Calculated properties

[BEEF-vdW] delafossite copper indium oxide (space group No. 166): volume = 14.4 Å³/atom; vs experiment: volume = 13.60 Å³/atom (diffraction)
[r2SCANh] DyAs (space group Fm-3m): lattice constant a = 5.802 Å; vs experiment: a = 5.79 Å (NaCl type, 298 K)
[MACE-MPA-0 (a learned potential that was trained on PBE), at its own relaxed structure and not DFT's] PrPt2 (space group Fd-3m): volume = 20.1 Å³/atom; vs experiment: volume = 19.09 Å³/atom (diffraction)
[GGA-PBE] inverse spinel nickel ferrite (space group No. 74): net moment = 0.28 μB/atom; vs experiment: NiFe2O4 (spinel, Fd-3m): saturation moment per atom = 0.329 μB (low temperature)
[r2SCAN0] silver tungstate (space group No. 34), based on the r2SCAN crystal structure: computed band gap = 3.93 eV; vs experiment: optical gap = 3.22 eV (at an unstated temperature, on a commercial sample)
[RPBE] 1T-titanium ditelluride (space group No. 164) (remark: it relaxed far from the starting structure): volume = 38.5 Å³/atom; vs experiment: volume = 26.76 Å³/atom (diffraction)
[SCAN] manganese(II) bromide (space group No. 164): energy of formation = -1.15 eV/atom; vs experiment: formation enthalpy = -384.9 kJ/mol (hexagonal, 298 K)
[GGA-PBE] cubic zirconium tungstate (space group No. 198): volume = 18.2 Å³/atom; vs experiment: volume = 17.44 Å³/atom (diffraction)